First-principles data

Ge2MnSe4 (R-3m), at 3 GPa; DFT-LDA; magnetic moment 0.4 μB/atom
rock-salt InAs (Fm-3m), -4.5% uniaxial strain along [110]; optB88-vdW; density of states within about 0.2 eV of the Fermi level 0.588 states/eV per atom; mean Fermi velocity 7.783 10⁵ m/s; uniaxial stress, positive in tension -2.758 GPa
CdI2-type hafnium(IV) selenide, P = 1.5 GPa; PBE0; calculated smallest direct gap 2.818 eV [measured: HfSe2 (1T, P-3m1) at ambient pressure: smallest direct gap 2.02 eV (reflectivity)]
InGa4P4Sb (R3m); r2SCAN-L (remark: doubtful: it includes the strain energy of another functional's geometry); formation energy -0.4 eV/atom
Zn5S4Te (I-4); GGA-PBEsol; lowest optical phonon at the zone centre (negative if imaginary) 80.12 cm⁻¹; mean electronic relative permittivity 6.778; mean lattice thermal conductivity at 300 K 16.94 W/(m K); lattice thermal conductivity across the c axis at 300 K 17.17 W/(m K); lattice thermal conductivity along the c axis at 300 K 16.47 W/(m K); mean lattice thermal conductivity at 300 K with a single isotope of each element 18.31 W/(m K)
CaCu3B (P-6m2); HSE; density of states within about 0.2 eV of the Fermi level 0.253 states/eV per atom
CsTlZrF6 (P312); r²SCAN; elastic Debye temperature 122.1 K
CdGa2SiO6 (R3); HLE16; mean electronic relative permittivity 3.586; long-wavelength refractive index (mean over directions) 1.894; birefringence (extraordinary less ordinary index) -0.018
SnZn3SSe3 (Pmm2); DFT-LDA (remark: doubtful); hole mass (harmonic mean over directions) 0.831 m_e
Ca4SeTe3 (Cmmm); WC; lowest optical phonon at the zone centre (negative if imaginary) 58.14 cm⁻¹
Cd6Zn2Se5Te3 (P3m1); MGGAC; hole mass (harmonic mean over directions) 0.438 m_e
Cs2CaZn2Se3S (Cm); OFR2; calculated band gap 2.1 eV
Sr3CoO6 (C2/m); PBEsol+SOC; magnetic moment 0.3 μB/atom
SrYPtGa (Amm2); r²SCAN; formation energy -0.8 eV/atom
In2SnGeS4 (P2/m); r²SCAN; volume 22 Å³/atom
CsRb2MgCl5 (Immm), constrained to the CsRb2MgBr5 lattice; HSE; calculated band gap 5.5 eV